Computed values

With r²SCAN, we obtain for Fe3CoPdCu (space group P3m1, no. 156) a V/N of 12.3 Å3/atom.

With r²SCAN, we obtain for TiPt (space group R-3m, no. 166) a V/N of 15.8 Å3/atom. As measured, TiPt (Pm-3m) has a volume of 16.26 Å³/atom (diffraction).

Calculations on TaP (space group Cmcm) (-1% biaxial strain in the (001) plane) with r²SCAN yield a V/N of 15.2 Å3/atom.

With SCAN+rVV10, we obtain for Sc4Ir3RhPt4Zn4 (space group P-43m) a V/N of 14.9 Å3/atom.